wurtzite AlN in P63mc, on the lattice of GaN | PBE (remark: without LO-TO splitting) | highest Γ-point phonon frequency 632 cm^-1 [measured: AlN (F-43m): highest zone-centre phonon 646 cm⁻¹ (film, infrared spectroscopic ellipsometry)]
ordered Ta0.5Nb0.5P in Imm2, orthorhombic | SevenNet-l3i5+D3(BJ) (machine-learned potential) (remark: without LO-TO splitting) | highest Γ-point phonon frequency 342 cm^-1
ScCu2InO4 in P-3m1, trigonal, +2% biaxial strain in the (0001) plane | r2SCAN (remark: without LO-TO splitting) | highest Γ-point phonon frequency 733 cm^-1
Sc3InGa2N6 in Cm, monoclinic | MACE-MPA-0 (machine-learned potential) (remark: without LO-TO splitting) | highest Γ-point phonon frequency 589 cm^-1
RuRhAgAl in F-43m | SevenNet-0 (machine-learned potential) (remark: without LO-TO splitting) | highest Γ-point phonon frequency 221 cm^-1
InBNP in P3m1 | MACE-MPA-0 (machine-learned potential) (remark: without LO-TO splitting) | highest Γ-point phonon frequency 549 cm^-1
In2AlGaS6 in R3, rhombohedral | MACE-MPA-0 (machine-learned potential) (remark: without LO-TO splitting) | highest Γ-point phonon frequency 328 cm^-1
manganese diboride in P6/mmm, hexagonal | CHGNet 0.3.0 (machine-learned potential) (remark: not the ground state; without LO-TO splitting) | highest Γ-point phonon frequency 706 cm^-1
diamond (carbon) | LAK (remark: without LO-TO splitting) | highest Γ-point phonon frequency 1341 cm^-1 [measured: highest zone-centre phonon 1332 cm⁻¹ (diamond, single crystal, T2g, Raman)]
MgCd5Te6 in P3m1, trigonal | PBEsol (remark: without LO-TO splitting) | highest Γ-point phonon frequency 260 cm^-1
Rb4PtPdC4 in P-3m1, trigonal | PET-OMat-S (machine-learned potential) (remark: without LO-TO splitting) | highest Γ-point phonon frequency 1801 cm^-1
diantimony trisulfide, nanosheet, +0.5% biaxial strain in its plane | PBEsol+D3 (remark: without LO-TO splitting) | highest Γ-point phonon frequency 292 cm^-1
rock-salt indium mononitride in Fm-3m, cubic | PW91 (remark: without LO-TO splitting) | highest Γ-point phonon frequency 251 cm^-1 [measured: InN (F-43m): highest zone-centre phonon 457 cm⁻¹ (film, Raman scattering)]
Ga2NP in P3m1 | MACE-MPA-0 (machine-learned potential) (remark: without LO-TO splitting) | highest Γ-point phonon frequency 383 cm^-1
ZrTiSe2Te2, nanosheet, +0.75% biaxial strain in its plane | r2SCAN (remark: without LO-TO splitting) | highest Γ-point phonon frequency 274 cm^-1
HfSiC2 in P-4m2, tetragonal | PBE (remark: without LO-TO splitting) | highest Γ-point phonon frequency 750 cm^-1
zinc-blende CdSe in F-43m, at 2 GPa | PBE (remark: without LO-TO splitting) | highest Γ-point phonon frequency 167 cm^-1 [measured: CdSe (zincblende, F-43m) at ambient pressure: zone-centre TO phonon 169 cm⁻¹ (300 K)]
Cu2NiAg in R3m, rhombohedral | EAM (force field) (remark: without LO-TO splitting) | highest Γ-point phonon frequency 255 cm^-1
ordered Ge0.375Si0.625 in P3m1, trigonal, -1.5% biaxial strain in the (0001) plane, other dimensions held | PBEsol (remark: without LO-TO splitting) | highest Γ-point phonon frequency 501 cm^-1
tungsten(IV) telluride in R3m, rhombohedral | optB88-vdW (remark: without LO-TO splitting) | highest Γ-point phonon frequency 229 cm^-1
aluminium monoxycarbide in P-6m2, hexagonal, at 3 GPa | LDA (remark: without LO-TO splitting) | highest Γ-point phonon frequency 788 cm^-1
Ta2W3CN4 in Amm2, orthorhombic | PET-OMat-S (machine-learned potential) (remark: without LO-TO splitting) | highest Γ-point phonon frequency 681 cm^-1
ordered CdS0.5Se0.5 in P3m1, trigonal, +1.5% uniaxial strain along [0001] | PET-OMAD-S (machine-learned potential) (remark: without LO-TO splitting) | highest Γ-point phonon frequency 257 cm^-1
L12 NiPt3 in Pm-3m | SevenNet-0 (machine-learned potential) (remark: without LO-TO splitting) | highest Γ-point phonon frequency 182 cm^-1